{"compound": "SrHfF₆", "space_group": "Fm3̄m, No. 225", "method": "r2SCAN", "atomic volume [Å3/atom]": 22, "lab value": "SrHfF6 (P21/c): volume 15.94 Å³/atom (293 K, diffraction)"}
{"compound": "HfW₇O₂₄", "space_group": "P1̄, No. 2", "method": "r2SCAN+U", "atomic volume [Å3/atom]": 14}
{"compound": "Ni₂Cu₄₉Ge₆", "space_group": "C2/m, No. 12", "method": "r2SCAN", "atomic volume [Å3/atom]": 12}
{"compound": "lanthanum(III) oxide (La₂O₃)", "space_group": "P4̄m2, No. 115", "method": "r2SCAN", "atomic volume [Å3/atom]": 19, "lab value": "La2O3 (Ia-3): volume 18.62 Å³/atom (diffraction)"}
{"compound": "PaTaC₂", "space_group": "Pnma, No. 62", "method": "r2SCAN", "atomic volume [Å3/atom]": 14}
{"compound": "orthorhombic molybdenum digermanide", "method": "r2SCAN", "atomic volume [Å3/atom]": 16, "lab value": "volume 15.65 Å³/atom (diffraction)"}
{"compound": "RaIrAl4", "space_group": "Pmma", "method": "r2SCAN", "atomic volume [Å3/atom]": 23}
{"compound": "alpha-GeSe", "space_group": "Pnma", "method": "r2SCAN+D4", "atomic volume [Å3/atom]": 24, "lab value": "volume 22.57 Å³/atom (diffraction)"}
{"compound": "HfTiSi₃Se", "space_group": "Cmcm, No. 63", "method": "r2SCAN", "atomic volume [Å3/atom]": 17}
{"compound": "PdGe₁₁O₂₄", "space_group": "C2, No. 5", "method": "r2SCANh", "atomic volume [Å3/atom]": 9}
{"compound": "ordered ZnSn₀.₅Si₀.₅As₂", "space_group": "I4̄, No. 82", "method": "r2SCAN", "atomic volume [Å3/atom]": 23}
{"compound": "Zn₂Hf₄N₃", "space_group": "P3̄m1, No. 164", "method": "r2SCAN", "atomic volume [Å3/atom]": 14}
{"compound": "CaY₂HfTe₆", "space_group": "C2/m, No. 12", "method": "r2SCAN+rVV10", "atomic volume [Å3/atom]": 33}
{"compound": "Cu₂Th₃S₇", "space_group": "P1, No. 1", "method": "r2SCAN", "atomic volume [Å3/atom]": 23}
{"compound": "BIT (Bi₄Ti₃O₁₂)", "space_group": "I4̄3d, No. 220", "method": "r2SCAN", "atomic volume [Å3/atom]": 17, "lab value": "Bi4Ti3O12 (Fmmm): volume 12.97 Å³/atom (diffraction)"}
{"compound": "Mn₂TiO₅", "space_group": "C2/c, No. 15", "method": "HSE06", "atomic volume [Å3/atom]": 11}
{"compound": "LiCuAlBS4", "space_group": "Pc", "method": "r2SCAN", "atomic volume [Å3/atom]": 17}
{"compound": "KGaTe₂", "space_group": "I4/mcm, No. 140", "method": "r2SCAN", "atomic volume [Å3/atom]": 33}
{"compound": "ZrAl₂Si", "space_group": "I4/mmm, No. 139", "method": "r2SCAN", "atomic volume [Å3/atom]": 17}
{"compound": "V₉Hg₂B₁₆", "space_group": "Immm, No. 71", "method": "r2SCAN", "atomic volume [Å3/atom]": 9}
{"compound": "TlAl₇Cr₇SnSb₈O₄₈", "space_group": "P1, No. 1", "method": "r2SCAN+U", "atomic volume [Å3/atom]": 10}
{"compound": "La22YThOTe46", "space_group": "P1", "method": "r2SCAN", "atomic volume [Å3/atom]": 33}
{"compound": "Hg₃Cd₈MoS₁₂", "space_group": "P1, No. 1", "method": "r2SCAN+rVV10", "atomic volume [Å3/atom]": 25}
{"compound": "Mg3Be8SnTe12", "space_group": "P1", "method": "HSEsol", "atomic volume [Å3/atom]": 25}